{"compound": "LaNi2GeAs", "space_group": "P4/nmm", "method": "DFT (r2SCAN)", "volume [Å3/atom]": 17}
{"compound": "hexagonal AlC2Nb3", "space_group": "P63/mmc, #194", "method": "DFT-PBEsol", "volume [Å3/atom]": 13}
{"compound": "InS", "space_group": "P63/mmc", "method": "r2SCAN+rVV10", "volume [Å3/atom]": 26, "lab value": "InS (Pnnm): volume = 23.29 Å³/atom (diffraction)"}
{"compound": "Ca2(O2)F2", "space_group": "C2/m", "method": "DFT (r2SCAN)", "volume [Å3/atom]": 13}